Simulation summary

| compound | symmetry | case | theory | remark | result | expt. |
|---|---|---|---|---|---|---|
| wurtzite InP | P63mc | +4.5% uniaxial strain along [0001] | Vashishta (force field) | - | lowest optical phonon at the zone centre (negative if imaginary) 74.01 cm⁻¹ | - |
| Ru<sub>9</sub>NbTaTi | P4mm | - | MACE-MPA-0 (machine-learned potential) | - | elastic constant C44 118.2 GPa; Poisson's ratio (Hill average) 0.332; longitudinal speed of sound in a polycrystal 5.667 km/s; transverse speed of sound in a polycrystal 2.842 km/s; elastic Debye temperature 386.7 K | - |
| ZrCe<sub>3</sub>O<sub>8</sub> | C2/c | under biaxial strain of +1.2% in the (010) plane | DFT-PBEsol | - | longest distance from O to its first shell of neighbours 2.783 Å; strain normal to the (010) plane -0.538 % | - |
| ZnFeSSe | Cm | - | DFT-PBE | - | volume 21.0 Å³ per atom | - |
| B2 RuV | Pm-3m | - | DFT-PBE | - | density of states within about 0.2 eV of the Fermi level 1.643 states/eV per atom; mean Fermi velocity 2.890 10⁵ m/s; shear modulus (Hill average) 81.42 GPa; Young's modulus (Hill average) 220.5 GPa; elastic constant C11 328.9 GPa; elastic constant C12 212.7 GPa | - |
| Sr2TiSnO6 | I4/m | at 4 GPa | DFT-HSE06 | - | computed band gap 4.68 eV | - |
| SnGeSi<sub>4</sub> | Imm2 | under biaxial strain of +0.5% in the (001) plane | DFT-PBEsol | - | lattice constant a 4.012 Å; lattice constant b 4.018 Å; lattice constant c 16.91 Å; density 3.700 g/cm³; mean distance to the nearest neighbour 2.426 Å; shortest distance from Ge to its first shell of neighbours 2.418 Å | - |
| HfSiO4 | F-43m | -1.6% biaxial strain in the (001) plane | DFT-PBE | - | static dielectric constant 3.9 | unstrained HfSiO4 (amorphous): static permittivity 15 |
| SnGeSi<sub>2</sub>O<sub>8</sub> | Cmm2 | +3.6% strain applied along the [100] axis | rigid-ion Morse (force field) | - | volume 9.7 Å³ per atom | - |
| Sr<sub>2</sub>SiN<sub>2</sub>Cl<sub>2</sub> | C2/m | - | DFT-PBE | - | transverse speed of sound in a polycrystal 2.249 km/s; elastic Debye temperature 262.7 K | - |
| CuCoLa<sub>2</sub>Sb<sub>4</sub> | P-4m2 | under biaxial strain of +0.75% in the (001) plane | DFT-PBEsol | - | volume 24.0 Å³ per atom | - |
| L10 PtZn | P4/mmm | at 9 GPa | CHGNet 0.3.0 (machine-learned potential) | doubtful: it relaxed to a cell whose proportions differ from the given one's by over 8%; without LO-TO splitting | highest zone-center phonon 158 cm⁻¹ | - |
| Sn<sub>11</sub>Ga | Cm | - | DFT-PBEsol | - | volume 26.1 Å³ per atom | - |
| Au<sub>3</sub>KS<sub>2</sub> | C2/m | under biaxial strain of -2.25% in the (001) plane | HSE06@PBE | - | computed smallest direct gap 1.948 eV | - |
| Heusler InNi<sub>2</sub>Mg | - | - | WC | - | density of states within about 0.2 eV of the Fermi level 0.586 states/eV per atom; mean Fermi velocity 5.841 10⁵ m/s | - |
| AlB<sub>2</sub> | P6/mmm | under biaxial strain of -1.5% in the (0001) plane | MACE-MPA-0 (machine-learned potential) | without LO-TO splitting | highest zone-center phonon 695 cm⁻¹ | unstrained AlB2 (hexagonal AlB2-type, P6/mmm): highest zone-centre phonon 980 cm⁻¹ (Raman scattering) |
| pyrite-type RuS2 | Pa-3 | - | PBE+D3(BJ) | - | computed band gap 0.58 eV | band gap 1.4 eV |
| PtRuMn<sub>6</sub>C<sub>2</sub> | P4/mmm | - | SevenNet-l3i5 (machine-learned potential) | - | elastic constant C44 45.10 GPa | - |
| Ni<sub>3</sub>TeO<sub>6</sub> | R3 | - | DFT-PBE | doubtful: it includes the strain energy of another functional's geometry | formation energy -0.70 eV per atom | formation enthalpy -1265 kJ/mol (powder, 298 K, transpiration vapour pressure) |
| MoAg | Cmmm | +2.4% uniaxial strain along [100] | DFT-PBEsol | - | volume 15.7 Å³ per atom | - |
| NiPdTi<sub>2</sub>Si<sub>4</sub> | Pm | +1.2% strain applied along the [001] axis | DFT-r2SCAN | - | density of states within about 0.2 eV of the Fermi level 0.409 states/eV per atom | - |
| Rh<sub>3</sub>Ge | Pm-3m | fixed Pd<sub>3</sub>Ge cell | PET-OMat-S (machine-learned potential) | - | shear modulus (Hill average) 62.29 GPa; Young's modulus (Hill average) 164.8 GPa; elastic constant C11 209.6 GPa; elastic constant C12 127.9 GPa; elastic constant C44 82.66 GPa; Poisson's ratio (Hill average) 0.323 | - |
| GaInO<sub>3</sub> | R-3c | - | DFT-PBE | - | computed band gap 1.19 eV | GaInO3 (β-Ga2O3 type, C2/m): band gap 3.3 eV (approximate) |
| Sb<sub>4</sub>S<sub>3</sub>Se<sub>3</sub> | Pm | - | DFT-HSE06 | - | computed smallest direct gap 1.530 eV | Sb4S3Se3 (alloy, Pnma): band gap 1.33 eV (nanostructure, optical absorption) |
| GaCrCa<sub>2</sub>O<sub>5</sub> | Ima2 | - | PBE+U | - | computed gap between filled and empty bands at the mesh's k-points, which can be wider than the band gap (0 if under 0.1 eV) 2.29 eV | - |
| Ni<sub>2</sub>Pt<sub>5</sub>CoFe<sub>2</sub> | P4mm | under biaxial strain of +1% in the (100) plane | DFT-PBE | - | magnetic moment 1.09 μB per atom | - |
| epsilon-In<sub>2</sub>S<sub>3</sub> | - | under biaxial strain of +3% in the (11-20) plane | PBE+D3(BJ) | - | computed band gap 0.39 eV | unstrained In2S3 (beta, tetragonal, I41/amd): band gap 2.0 eV (single crystal, optical absorption) |
| Al<sub>4</sub>P<sub>3</sub>As | R3m | +0.5% strain applied along the [11-20] axis | PET-OMAD-S+D3(BJ) (machine-learned potential) | - | volume 20.6 Å³ per atom | - |
| Hg₄SSeTe₂ | P3m1, #156 | +1.6% strain applied along the [0001] axis | Stillinger-Weber (force field) | - | energy relative to the unstrained cell 1.277 meV/atom; uniaxial stress, positive in tension 0.861 GPa | - |
| HfV2Si3 | Cmmm | on the lattice of HfTi2Si3 | PW91 | - | density of states within about 0.2 eV of the Fermi level 0.790 states/eV per atom | - |
| In<sub>2</sub>NP | P3m1 | +4.5% [1-100]/[0001] shear strain | DFT-PBE | - | lowest optical phonon at the zone centre (negative if imaginary) 59.67 cm⁻¹ | - |
| ScYSi<sub>2</sub>O<sub>7</sub> | C2 | - | GW (G0W0@PBE) | - | computed band gap 7.63 eV | - |